Simulation summary

Formula  Space group  System  Functional  Remark  Result  experiment
Ni4Cu5  I4/mmm  -  r²SCAN+rVV10  -  magnetic moment 0.19 Bohr magnetons per atom  -
Cr2 N4 Ti1 V1  P2/m, #10  -  PBEsol  doubtful: it relaxed to a cell whose proportions differ from the given one's by over 8%  formation enthalpy -1.08 eV/atom  -
GeHfO3  Pm-3m  at 9 GPa  BLYP  -  average electron effective mass 0.29 mₑ  -
Ca4BiTe2Br  P2  -  HSE06  -  crystallographic density Dx 4.501 g/cc; mean nearest-neighbour (NN) spacing 3.137 angstrom; lattice parameter a 7.816 angstrom; cell length b 9.019 angstrom; unit cell dimension c 7.831 angstrom; lattice angle β of the conventional cell 109.7 deg  -
Al3 As3 Ga3 P1 Sb2  Cm, #8  uniaxial [100] strain of +1.5%  r2SCAN  -  average electron effective mass 0.24 mₑ  -
Cs2 Ir1 O6 Rb1  Fm3̄m, #225  -  LDA  -  Poisson's ratio (Hill) 0.326; aggregate compressional wave velocity VP 3.774 km s⁻¹; vt (polycrystal) 1.918 km s⁻¹; Debye temperature derived from elastic moduli 245.7 K  -
Co3 Hf2 Mn1  P6₃/mmc, #194  -  PET-OMat-S (machine-learned potential)  not the ground state  average volume per atom 13.7 Å³/atom  -
Al4 C1 O4  Cmc2₁, #36  -  PBEsol  doubtful  orientationally averaged effective hole mass (harmonic average) 5.278 mₑ  -
Al7 Cu6 Pt1  P2/m, #10  -  r2SCAN  -  formation enthalpy -0.31 eV/atom  -
Os1 P1 Sb1  Pmn2₁, #31  -  r2SCAN  -  average volume per atom 18.1 Å³/atom  -
stillwellite-type PbBPO₅  -  -  PBEsol  -  calculated energy band gap 4.38 eV  -
Ba4 Bi2 S1  I4/mmm, #139  -  r2SCAN  -  orientationally averaged effective hole mass (harmonic average) 0.550 mₑ  -
As2 Mn1 O6  P3̄1m, #162  -  r2SCAN  -  crystallographic density Dx 5.308 g/cc; mean nearest-neighbour (NN) spacing 1.878 angstrom; lattice parameter a 4.815 angstrom; unit cell dimension c 4.686 angstrom; mean bond length between the As site and its 6 nearest neighbours 1.837 angstrom  a = 4.796, c = 4.692 Å (neutron powder diffraction)
Ti5Mo4Al  P4/mmm  -  BLYP  -  average DOS within approximately ±0.2 eV of the Fermi level 1.332 states/eV per atom  -
rock-salt HgO  -  -  rev-vdW-DF2  -  bulk modulus 124 GPa  HgO (Pnma): bulk modulus 44 GPa
La3PtGa5  P-62m  -  PBEsol  -  average volume per atom 21.8 Å³/atom  -
Ge4 Mn1 S5  I4, #79  -  HSE06  not the ground state  calculated energy band gap 0.69 eV  -
Pt2 S1 Se1 Sn1 Te4  Cm, #8  +4.5% shear deformation between [001] and [010]  r²SCAN+D3(BJ)  -  mean nearest-neighbour (NN) spacing 2.590 angstrom; minimum first-shell distance around Te 2.655 angstrom; maximum first-shell bond length around tellurium 3.617 angstrom  -
alpha-Zn₃P₂  -  uniaxial [001] strain of -2.4%  LDA  -  calculated smallest direct gap 0.164 eV  unstrained Zn3P2 (tetragonal, P42/nmc): band gap 1.5 eV (direct)
C8H4N2  P21/c  -  HSE06+D3  -  calculated energy band gap 4.34 eV  -
Al1 Cr4 Mo1  F4̄3m, #216  -  MS1  -  average DOS within approximately ±0.2 eV of the Fermi level 0.517 states/eV per atom  -
Bi2 Ga1 Ti3 Zr3  P6̄2m, #189  ε_biax = +2.4% in the (0001) plane  LDA  -  average DOS within approximately ±0.2 eV of the Fermi level 0.478 states/eV per atom  -
Cr1 Pd12  Im3̄, #204  -  r2SCAN  not the ground state  lowest zone-center optical phonon frequency (negative if imaginary) -200.1 cm^-1  -
8H-ZnS  P63mc  -  r2SCAN  -  orientationally averaged effective hole mass (harmonic average) 0.439 mₑ  ZnS (phase not stated): hole mass 0.58 m_e
Ge2 Si3 Sn5  R3m, #160  -  r2SCAN  -  average volume per atom 27.8 Å³/atom  -
Cr1 Hf1 Na1 Te4  Cm, #8  opposite spins on successive (001) layers  HSE06  doubtful: it includes the strain energy of another functional's geometry  total energy with respect to the ferromagnetically initialized calculation -14.31 meV per Cr atom  -
Ag1 Al1 Br3 H1  P1, #1  -  r2SCAN  -  crystallographic density Dx 3.539 g/cc; mean nearest-neighbour (NN) spacing 2.006 angstrom; lattice parameter a 5.735 angstrom; cell length b 6.274 angstrom; unit cell dimension c 6.333 angstrom; average distance from the H site to its first coordination shell 1.655 angstrom  -
HgSbAs  P3m1  -  TM  -  average DOS within approximately ±0.2 eV of the Fermi level 0.301 states/eV per atom  -
Cd1 Sn1 Te2  P4/mmm, #123  using the PbSnTe₂ cell parameters  LDA  -  Debye temperature derived from elastic moduli 188.1 K  -
Au2 Ba2 Lu1 Sc1 Te6  C2/m, #12  -  r2SCAN  -  average electron effective mass 0.55 mₑ  -
B1 C2 Re2 Sc2  P1, #1  -  SevenNet-0 (machine-learned potential)  -  lowest zone-center optical phonon frequency (negative if imaginary) 63.59 cm^-1  -
Cr1 K2 O5 Si1  Pmmn, #59  -  PBE+U  -  lattice parameter a 6.417 angstrom; cell length b 6.714 angstrom; unit cell dimension c 5.950 angstrom  -